| Compound | Symmetry | System | observed | Theory | Remark | Result |
|---|---|---|---|---|---|---|
| Ti7MnGe4 | C2/m, monoclinic | -0.8% biaxial strain in the (001) plane | - | OFR2 | - | density of electronic states g(E) within roughly 0.4 eV on either side of the Fermi level 0.705 states/eV per atom |
| zinc-blende Si0.5Ge0.5 | - | - | - | LAK | - | heat of formation 0.04 eV per atom |
| SrSbS2Cl | C2/m | - | - | DFT (r2SCAN) | - | min. optical phonon freq. at Γ (imag. as negative) 10.84 cm-1; ε_∞ (isotropic average) 5.075; directionally averaged long-wavelength refractive index 2.253 |
| Ti2CN4 | P-3m1 | on the lattice of Hf2CN4 | - | GLLB-SC | - | computed E_g 1.75 eV |
| In2TiF6 | C2/m, monoclinic | - | - | PET-MAD-S 1.6 (machine-learned potential) | - | atomic volume 17.8 A^3/atom |
| BaZn2Al | R-3m, rhombohedral | - | - | DFT (PBEsol) | - | atomic volume 24.2 A^3/atom |
| MgInAlSe2S2 | C2 | - | - | HLE17 | - | average electron effective mass 0.35 m_0 |
| InGa3P3Sb | P3m1, trigonal | - | - | DFT (PBEsol) | - | heat of formation -0.22 eV per atom |
| ZrNi4Au | F-43m, cubic | - | - | hybrid DFT (HSE06) | - | density of electronic states g(E) within roughly 0.2 eV on either side of the Fermi level 0.403 states/eV per atom |
| Ga3B2P3Sb2 | R3m | +1% biaxial strain in the (0001) plane | - | DFT (r2SCAN) | - | density of electronic states g(E) within roughly 0.2 eV on either side of the Fermi level 0.095 states/eV per atom; strain energy per atom 2.101 meV atom⁻¹; mean in-plane stress σ_∥ (positive = tensile) 1.741 GPa |
| indium monotelluride (InTe) | R-3m, rhombohedral | -1.6% biaxial strain in the (0001) plane | unstrained InTe (Fm-3m): volume = 29.22 Å³/atom (diffraction) | r2SCAN+D3(BJ) | - | atomic volume 35.3 A^3/atom |
| kesterite BeCu2SnSe4 | - | - | - | DFT (PBEsol) | - | single-crystal elastic constant C44 40.32 GPa; Poisson's ratio ν_H in the Hill approximation 0.312; v_L (polycrystal) 4.423 km/s; transverse sound velocity v_t of the polycrystalline aggregate 2.310 km/s; θ_D^el 278.5 K |
| PdGeS4 | P2/m, monoclinic | on the lattice of PdGeSe4 | - | DFT (r2SCAN) | - | computed min. direct gap 0.975 eV |
| Ca2AuZn2 | Immm, orthorhombic | - | - | HISS | - | atomic volume 23.3 A^3/atom |
| Ti3GaB | Pm-3m, cubic | - | - | DFT (PBEsol) | - | atomic volume 14.9 A^3/atom |
| NdHI2 | P63/mmc | - | - | r2SCAN+SOC | - | net magnetic moment μ 0.75 μ_B/atom |
| Ga3AlP2As2 | P3m1 | +0.8% uniaxial strain along [1-100] | - | GFN1-xTB (tight binding) | - | atomic volume 22.8 A^3/atom |
| ordered In0.5Ga0.5N | P3m1, trigonal | at 1.5 GPa | - | vdW-DF-C09 | - | atomic volume 13.6 A^3/atom |
| PdCoO2 delafossite | - | at 7.5 GPa | - | r2SCAN+rVV10 | - | atomic volume 9.8 A^3/atom |
| Ti2PdSi2 | Immm, orthorhombic | - | - | PET-OMat-S (machine-learned potential) | - | heat of formation -0.75 eV per atom |
| KNaTeBr6 | P312, trigonal | - | - | DFT (r2SCAN) | - | ε_∞ (isotropic average) 3.347; directionally averaged long-wavelength refractive index 1.830; birefringence Δn (n_e − n_o) -0.067 |
| Mn3Pt | Pm-3m | +3% biaxial strain in the (110) plane | - | hybrid DFT (HSE06) | - | net magnetic moment μ 3.00 μ_B/atom |
| Li2Ga2S2TeSe | C2, monoclinic | - | - | PET-OMAD-S+D3(BJ) (machine-learned potential) | - | VRH shear modulus G 17.86 GPa; Hill-averaged Young's modulus 47.01 GPa; largest normal-mode wavenumber at the simulation cell's Brillouin-zone center 407.5 cm-1; ΔH_mix relative to LiGaSTe (I212121) and LiGaSSe (I212121) 2.634 meV atom⁻¹; Poisson's ratio ν_H in the Hill approximation 0.316; v_L (polycrystal) 4.028 km/s |
| EuCa2Zn2 | Cmmm, orthorhombic | - | - | MACE-MPA-0 (machine-learned potential) | - | atomic volume 30.0 A^3/atom |
| In4AlGaN6 | Pm, monoclinic | - | - | vdW-DF-C09 | doubtful: the gap is so narrow that the bands may be inverted | average electron effective mass 0.05 m_0 |
| TaFeIr2 | I-4m2 | on the lattice of CrFeIr2 | - | DFT (r2SCAN) | - | min. optical phonon freq. at Γ (imag. as negative) 135.6 cm-1 |
| calcium metaniobate (CaNb2O6) | C2/m, monoclinic | on the lattice of CaV2O6 | - | GW (G0W0 from r2SCAN) | - | computed min. direct gap 6.301 eV |
| wurtzite aluminum antimonide | - | - | AlSb (F-43m): volume = 28.86 Å³/atom (diffraction) | DFT (r2SCAN) | - | atomic volume 29.5 A^3/atom |
| VCr3S6 | R-3, rhombohedral | - | V0.25Cr0.75S1.5 (alloy, R-3): saturation moment per atom = 0.092 μB (5 K, SQUID) | r2SCAN+rVV10 | not the ground state | net magnetic moment μ 1.10 μ_B/atom |
| rubidium tellurite (Rb2TeO3) | P321, trigonal | +1.5% biaxial strain in the (0001) plane | unstrained Rb2TeO3 (C2/m): volume = 22.73 Å³/atom (diffraction) | HISS | - | atomic volume 23.5 A^3/atom |
| Al6PAs5 | C222, orthorhombic | - | - | GFN1-xTB (tight binding) | without LO-TO splitting | highest-frequency Γ mode without LO–TO splitting 404 cm-1 |
| Ir4Ni | R-3m | -2% biaxial strain in the (0001) plane | - | DFT (PBEsol) | - | min. optical phonon freq. at Γ (imag. as negative) 68.81 cm-1 |